DFT results

[HSE06] Ti6AlSn [P-3m1]: average volume per atom = 17.1 Å³/atom
[HSE06] IrCo4Ag3 [P3m1], (11-20) surface plane, 4.0 Å thin film: work function φ = 4.20 eV
[PBEsol] BaFeRhAs2 [I-4m2] (remark: without LO-TO splitting): highest phonon wavenumber at q = 0 (without LO–TO splitting) = 291 cm^-1
[PET-MAD-S 1.6+D3(BJ) (machine-learned potential)] Pb3Cd2S5 [C2/m]: G_VRH = 28.12 GPa, Young's modulus (Voigt–Reuss–Hill average) = 73.40 GPa, Voigt-Reuss-Hill Poisson ratio ν_VRH = 0.305, polycrystalline longitudinal sound velocity = 3.773 km s⁻¹, transverse sound velocity v_t of the polycrystalline aggregate = 1.998 km s⁻¹, Debye characteristic temperature from elastic data = 231.3 K
[r2SCAN+rVV10] Sn3Ge3Si10 [Cm], neutral missing tin atom (next to 1 Ge and 3 Si), supercell size: 32 atoms: theoretical electronic gap between occupied and empty levels = 0.000 eV
[HSE06] ZrPdSb [Pnma], (001) surface plane, 4.0 Å thin film: N(E) within ~0.2 eV of E_F = 0.540 states/eV per atom
[LDA] wurtzite indium nitride, (10-10) surface plane, 12.3 Å thin film: electron affinity χ = 5.27 eV [measured: InN (P63mc): electron affinity 5.8 eV]
[r2SCAN] W5Mo2 [R-3m], neutral tungsten-on-molybdenum antisite, supercell size: 28 atoms: mean radial displacement of the defect's first coordination shell (positive outward) = 0.002 Å, largest atomic shift in the host crystal = 0.003 Å
[PET-OMat-S (machine-learned potential)] Ti6PdSb [Pm-3]: polycrystalline longitudinal sound velocity = 5.581 km s⁻¹, transverse sound velocity v_t of the polycrystalline aggregate = 2.945 km s⁻¹, Debye characteristic temperature from elastic data = 381.7 K
[HSE06] TiS3 (titanium trisulfide) [P21/m], substitutional nickel on the sulfur site (site 3 of 3), substitution level 1/24: theoretical largest gap near E_F = 1.283 eV, theoretical electronic gap between occupied and empty levels = 1.283 eV [measured: TiS3 (P21/m): optical gap 1.07 eV (at an unstated temperature, from the photocurrent's spectrum, on interconnected ribbons)]
[rVV10] YCuMnTe3 [Cmcm], atomically thin sheet, 2 ML (remark: doubtful): work function φ = 4.59 eV
[rVV10] YTeBr [Pmmn] (remark: without LO-TO splitting): highest phonon wavenumber at q = 0 (without LO–TO splitting) = 190 cm^-1